compound; space group; system; method; remark; result; experiment
AgKS3Zr; No. 63; -; PBE; doubtful; reciprocal of the direction-averaged inverse hole effective mass 0.572 mₑ; -
stannite-type Cu2GeS4Zn; -; -; r2SCAN; doubtful: it includes the strain energy of another functional's geometry; formation enthalpy -0.6 eV atom⁻¹; -
B1 ClK; -; -; PBEsol; -; "νH 0.276; longitudinal sound speed in the polycrystalline material 4.008 km/s; aggregate shear-wave velocity VS 2.229 km/s; Debye temperature (elastic) 237.8 K"; Poisson's ratio = 0.273 (rock salt, single crystal, 298 K, Hill average of single-crystal elastic constants, ultrasonic pulse), longitudinal speed of sound = 3.946 km/s (rock salt, 298 K, Hill average from single-crystal elastic constants, ultrasonic pulse), transverse speed of sound = 2.196 km/s (rock salt, single crystal, 298 K, Hill average of single-crystal elastic constants, ultrasonic pulse), Debye temperature = 231 K (bulk value)
delta′-NNb; -; +2% uniaxial strain along [0001]; PBEsol; without LO-TO splitting; ω_max(Γ) 641 cm^-1; -
tetragonal HfO2; -; -1.5% biaxial strain in the (001) plane; PBEsol; without LO-TO splitting; ω_max(Γ) 706 cm^-1; unstrained HfO2 (P21/c): highest zone-centre phonon = 773 cm⁻¹ (Raman scattering)
B2NP; No. 115; -2.4% biaxial strain in the (001) plane, other dimensions held; PET-OMat-S (machine-learned potential); without LO-TO splitting; ω_max(Γ) 927 cm^-1; -
CaSbBr; Fdd2; -; AM05; -; formation enthalpy -0.9 eV atom⁻¹; -
gamma-Si3N4; Fd-3m; -; PBE+D3; doubtful: it includes the strain energy of another functional's geometry; formation enthalpy -1.2 eV atom⁻¹; formation enthalpy = -776 kJ/mol (powder, oxide melt drop solution calorimetry)
CoF7RbTi; No. 63; -; PBE+U; -; net magnetic moment μ 0.3 μB per atom; -
WMoSTe3; P3m1; +1.2% biaxial strain in the (0001) plane; HSE06; doubtful: the step to a band edge, which was taken from another method's bands, may not hold here; calculated electronic band gap 0.5 eV; -
LiAlCl4; -; sheet; r2SCAN; -; ionization potential (IP) 8.0 eV; -
spinel MgO4Ti2; -; at 5 GPa; LDA; -; V/N 10 Å³/atom; -
GaIMnSe2; No. 10; -; MACE-MPA-0 (machine-learned potential); "not the ground state; without LO-TO splitting"; ω_max(Γ) 223 cm^-1; -
PtS7SeSn3; No. 160; -; HSE06@PBE; -; calculated minimum vertical band gap 1.464 eV; -
As2S3Y4; No. 187; -; MACE-MPA-0+D3(BJ) (machine-learned potential); -; lowest optical-branch frequency at the BZ center (negative for an imaginary mode) -43.94 cm^-1; -
BO4V; No. 82; +0.8% uniaxial strain along [110]; r2SCAN; -; electron effective mass 2.66 mₑ; -